Q: What does revTPSS give for CsCdAuS2 [Cmme, no. 67]?
A: The formation energy is -0.7 eV/atom.

Q: What does optB88-vdW give for CaF2 [Fm-3m]?
A: The cell length a is 5.456 Å.
Experimentally, CaF2 (Fm-3m) has a = 5.46 Å (cubic).

Task: estimate the DFT (r2SCAN) result for Pb3Bi2S6 [Cmcm, no. 63].
Answer: cell length a 4.111 Å, b-axis length 13.511 Å and cell parameter along the c axis 20.828 Å
In the lab, it shows a = 4.09, b = 13.58, c = 20.51 Å (diffraction, on the paper's own axes).

Q: What does B3LYP give for Fe3Al2Si3O12 garnet?
A: The calculated smallest direct band-gap energy Eg,dir is 3.74 eV.